{"formula": "zinc-blende GaAs", "sg": "F-43m", "case": "at p = 0.5 GPa", "xc": "PBE+D3", "atomic volume [Å3/atom]": 23, "measured": "GaAs (F-43m) at ambient pressure: volume 22.59 Å³/atom (diffraction)"}
{"formula": "cubic sodium telluride (Na2Te)", "sg": "Fm-3m", "case": "+1.6% axial strain in the [110] direction", "xc": "PET-OMat-S (machine-learned potential)", "atomic volume [Å3/atom]": 33, "measured": "unstrained Na2Te (Fm-3m): volume 32.60 Å³/atom (diffraction)"}
{"formula": "chalcopyrite AgGaS2", "sg": "I-42d", "xc": "PBEsol", "atomic volume [Å3/atom]": 21, "measured": "volume 21.15 Å³/atom (diffraction)"}
{"formula": "trigonal BV2", "sg": "P-3m1", "xc": "PBE", "atomic volume [Å3/atom]": 11}
{"formula": "white tin (Sn)", "case": "under biaxial strain of +1.6% in the (001) plane", "xc": "r²SCAN", "atomic volume [Å3/atom]": 28, "measured": "unstrained Sn (I41/amd): volume 27.05 Å³/atom (diffraction)"}
{"formula": "hexagonal LiI", "xc": "SCAN", "atomic volume [Å3/atom]": 32, "measured": "LiI (Fm-3m): volume 27.00 Å³/atom (diffraction)"}
{"formula": "θ-TaN", "sg": "P-6m2", "xc": "PET-MAD-S 1.6 (machine-learned potential)", "atomic volume [Å3/atom]": 11, "measured": "volume 10.78 Å³/atom (diffraction)"}
{"formula": "rutile-type RuO2", "case": "under biaxial strain of +3% in the (001) plane", "xc": "LDA", "atomic volume [Å3/atom]": 10, "measured": "unstrained RuO2 (P42/mnm): volume 10.46 Å³/atom (diffraction)"}
{"formula": "cubic BAs", "case": "+1.2% axial strain in the [111] direction", "xc": "LDA", "atomic volume [Å3/atom]": 14, "measured": "unstrained BAs (F-43m): volume 13.63 Å³/atom (diffraction)"}
{"formula": "B2 RuAl", "xc": "SevenNet-0 (machine-learned potential)", "atomic volume [Å3/atom]": 14, "measured": "volume 13.39 Å³/atom (diffraction)"}
{"formula": "trigonal intermetallic InAuPdSn", "sg": "P3m1", "xc": "LDA", "atomic volume [Å3/atom]": 20}
{"formula": "ZB InP", "case": "under biaxial strain of -1% in the (110) plane", "xc": "vdW-DF-cx", "atomic volume [Å3/atom]": 25, "measured": "unstrained InP (F-43m): volume 25.03 Å³/atom (diffraction)"}
{"formula": "rock-salt InSe", "sg": "Fm-3m", "xc": "PBEsol+D3", "atomic volume [Å3/atom]": 24}
{"formula": "zinc-blende AlP", "case": "+2.4% axial strain in the [001] direction", "xc": "PET-OMat-S (machine-learned potential)", "atomic volume [Å3/atom]": 21}
{"formula": "rock-salt MgS", "xc": "vdW-DF-cx", "atomic volume [Å3/atom]": 18, "measured": "volume 17.61 Å³/atom (diffraction)"}
{"formula": "tetragonal intermetallic NbRuAgAl", "sg": "I-4m2", "xc": "PBEsol", "atomic volume [Å3/atom]": 15}
{"formula": "trigonal cadmium lead tin selenide (CdPbSnSe3)", "sg": "P3m1", "xc": "PBEsol", "atomic volume [Å3/atom]": 26}
{"formula": "tetragonal B3N2P", "sg": "I-4m2", "case": "under biaxial strain of +2% in the (100) plane", "xc": "MACE-MPA-0+D3(BJ) (machine-learned potential)", "atomic volume [Å3/atom]": 8}
{"formula": "D022 VAl3", "sg": "I4/mmm", "case": "-0.8% axial strain in the [110] direction", "xc": "r²SCAN", "atomic volume [Å3/atom]": 14}
{"formula": "zinc-blende CdTe", "xc": "r²SCAN", "atomic volume [Å3/atom]": 35, "measured": "volume 34.01 Å³/atom (diffraction)"}
{"formula": "face-centered cubic Pt", "case": "under biaxial strain of -1.2% in the (001) plane", "xc": "MACE-MPA-0 (machine-learned potential)", "atomic volume [Å3/atom]": 16, "measured": "unstrained Pt (Fm-3m): volume 15.08 Å³/atom (diffraction)"}
{"formula": "face-centered cubic Pd", "case": "at p = 4 GPa", "xc": "PET-OMAD-S (machine-learned potential)", "atomic volume [Å3/atom]": 14, "measured": "Pd (Fm-3m) at ambient pressure: volume 14.75 Å³/atom (diffraction)"}
{"formula": "NbRuRhGa", "sg": "P4mm", "xc": "r²SCAN", "atomic volume [Å3/atom]": 15}
{"formula": "monoclinic ZrO2", "sg": "P21/c", "case": "at 6 GPa", "xc": "PBE", "atomic volume [Å3/atom]": 11, "measured": "ZrO2 (P21/c) at ambient pressure: volume 11.72 Å³/atom (diffraction)"}
{"formula": "Ga2PN", "sg": "P-4m2", "xc": "PBEsol", "atomic volume [Å3/atom]": 15}
{"formula": "C15 TaV2", "sg": "Fd-3m", "xc": "PET-OMAD-S (machine-learned potential)", "atomic volume [Å3/atom]": 15, "measured": "volume 15.29 Å³/atom (diffraction)"}
{"formula": "hcp Mg", "sg": "P63/mmc", "case": "at 4 GPa", "xc": "RPBE", "atomic volume [Å3/atom]": 21, "measured": "Mg (P63/mmc) at ambient pressure: volume 23.24 Å³/atom (diffraction)"}
{"formula": "hcp Zn", "sg": "P6_3/mmc", "xc": "PBEsol+D3(BJ)", "atomic volume [Å3/atom]": 13, "measured": "volume 15.21 Å³/atom (diffraction)"}
{"formula": "Tl2SiF6", "sg": "Fm-3m", "xc": "r²SCAN", "atomic volume [Å3/atom]": 17}
{"formula": "NaHF2", "sg": "R-3m", "case": "at 6 GPa", "xc": "PBEsol", "atomic volume [Å3/atom]": 10, "measured": "NaHF2 (R-3m) at ambient pressure: volume 11.98 Å³/atom (diffraction)"}
{"formula": "tetragonal zirconium titanium nitride (ZrTi3N4)", "sg": "P4/mmm", "xc": "GFN1-xTB (tight binding)", "atomic volume [Å3/atom]": 10}
{"formula": "Sr4H4Br3Cl", "sg": "I4mm", "xc": "PBEsol", "atomic volume [Å3/atom]": 20}